First-principles data

Cu2HgSiSe3S (space group Cm) by HSE06 => magnetic moment 0.00 μ_B/atom
ScTiN₂ (space group R3̄m, rhombohedral) by r²SCAN => magnetic moment 0.00 μ_B/atom
Cu₂MgSnTe₄ (space group I4̄2m, tetragonal) by r²SCAN => magnetic moment 0.00 μ_B/atom
GaHf₆N₃ (space group P2₁/m, monoclinic) by LDA => magnetic moment 0.00 μ_B/atom
Ta₃S₄ (space group P6₃/m, hexagonal) by r2SCAN+rVV10 => magnetic moment 0.00 μ_B/atom
Zr₂TaC₂ (space group P3m1, trigonal) by r²SCAN (remark: the magnetic order is undecided) => magnetic moment 0.13 μ_B/atom
SrCu (space group P6₃/mmc, hexagonal) by rev-vdW-DF2 => magnetic moment 0.00 μ_B/atom
tetragonal SrTiO₃ (space group I4/mcm, tetragonal) by r²SCAN => magnetic moment 0.00 μ_B/atom
In₇Ga₂₄VN₃₂ (space group P4̄3m, cubic) by r2SCANh (remark: the magnetic order is undecided) => magnetic moment 0.03 μ_B/atom
NdCuAg (space group C2/m, monoclinic) by r²SCAN (remark: 4f moments left out) => magnetic moment 0.00 μ_B/atom
Sr₂PdO₃ (space group Immm, orthorhombic) by r²SCAN => magnetic moment 0.00 μ_B/atom
La2NiZn (space group P21/m) by r²SCAN => magnetic moment 0.00 μ_B/atom
SnV₂O₇ (space group Pa3̄, cubic) by r²SCAN => magnetic moment 0.00 μ_B/atom
ScAg2Ga (space group Fm-3m) by r²SCAN => magnetic moment 0.00 μ_B/atom
Fe₄Co₈Ga₃Ge (space group R3̄m, rhombohedral) by r²SCAN => magnetic moment 1.33 μ_B/atom
KCu₇In₈S₁₆ (space group I4̄, tetragonal) by r2SCANh => magnetic moment 0.00 μ_B/atom
Sc₈OsV₇O₃₂ (space group I4̄, tetragonal) by r²SCAN => magnetic moment 0.06 μ_B/atom
Mn₃SiC (space group Cmcm, orthorhombic) by r²SCAN => magnetic moment 1.48 μ_B/atom
Fe5Pd (space group Cmmm) by r²SCAN => magnetic moment 2.43 μ_B/atom
ZrW₃₁ (space group Fm3̄m, cubic) by r²SCAN => magnetic moment 0.00 μ_B/atom
CsCuF₄ (space group I4/mcm, tetragonal) by r2SCAN+U => magnetic moment 0.00 μ_B/atom
PbMg7Zn16S24 (space group Pm) by r2SCANh => magnetic moment 0.00 μ_B/atom
SrCu₄Sn₂ (space group I4/mcm, tetragonal) by r²SCAN => magnetic moment 0.00 μ_B/atom
Ca₇Ta₃₂VO₈₈ (space group P312, trigonal) by r²SCAN (remark: the magnetic order is undecided) => magnetic moment 0.02 μ_B/atom
CaMgO₂ (space group Pmmn, orthorhombic) by r2SCAN+rVV10 => magnetic moment 0.00 μ_B/atom
HgTe (space group F-43m) by r2SCANh => magnetic moment 0.00 μ_B/atom
Zr₄PdSi (space group P4/mcc, tetragonal) by r²SCAN => magnetic moment 0.00 μ_B/atom
Sr₃Au₄Al₄ (space group Immm, orthorhombic) by r²SCAN => magnetic moment 0.00 μ_B/atom
Mo₅As₄ (space group I4/m, tetragonal) by r2SCAN+rVV10 => magnetic moment 0.00 μ_B/atom
MgZrO₃ (space group I4/mcm, tetragonal) by HSE06 => magnetic moment 0.00 μ_B/atom
tetragonal Sr₂FeMoO₆ (space group I4/m, tetragonal) by r2SCAN+U => magnetic moment 0.40 μ_B/atom [measured: saturation moment per atom = 0.34 μB (tetragonal double perovskite, ceramic, SQUID magnetometry)]
AgCu₂PS₄ (space group Pmn2₁, orthorhombic) by HSE06+D3 => magnetic moment 0.00 μ_B/atom